crystal	space group	system	experiment	method	result
As2 Cd1 K2 Mg1	#115	-	-	QSGW	calculated E_g^dir 1.506 eV
K2H2S	I4/mmm	-	-	r²SCAN	calculated E_g^dir 4.155 eV
Mg2ZnO3	P3m1	at 3 GPa	-	HSE	calculated E_g^dir 3.690 eV
HZO	#59	-	-	HSE	calculated E_g^dir 5.905 eV
Br2 O2 Sr2 Zn1	#12	-	-	rVV10	calculated E_g^dir 3.403 eV
Hg2 Mg1 S6 Zn3	#8	applied [001]–[010] shear of +6.75%	-	B3LYP	calculated E_g^dir 2.042 eV
gallium vanadate	#227	-	-	r²SCAN	calculated E_g^dir 3.621 eV
magnesium silicide	#225	biaxial ε_∥ = -1%, (001) plane	unstrained Mg2Si (fluorite, Fm-3m): smallest direct gap 2.1 eV (Γ15 to Γ1 transition, from optical spectra)	AK13	calculated E_g^dir 2.946 eV
Ag2ZnGeTe2Se2	P1	-	-	HSE	calculated E_g^dir 1.059 eV
AgF2H	P63/mmc	+1.5% shear strain between [1-100] and [0001]	-	RS-DDH	calculated E_g^dir 6.160 eV
Mg4 S1 Se4 Zn1	#160	-	-	SCAN	calculated E_g^dir 2.508 eV
B3Al2As4Sb	R3m	-	-	HSE03	calculated E_g^dir 0.780 eV; harmonic average of the effective mass of holes over crystal directions 0.296 m₀
FeSi-type RuSi	P213	-1% biaxial strain in the (111) plane	unstrained RuSi (P213): band gap 0.31 eV (activated resistivity)	GGA-PBEsol	calculated E_g^dir 0.298 eV
Hg1 Mg1 Te4 Zn2	#156	-	-	HSE	calculated E_g^dir 1.352 eV; harmonic average of the effective mass of holes over crystal directions 0.257 m₀
As1 Au1 Cs2	#63	-	-	GW (G₀W₀@HSE06)	calculated E_g^dir 1.947 eV
magnesium orthosilicate	#70	-	Mg2SiO4 (forsterite, Pnma): band gap 8.8 eV	DD-r2SCANH	calculated E_g^dir 8.312 eV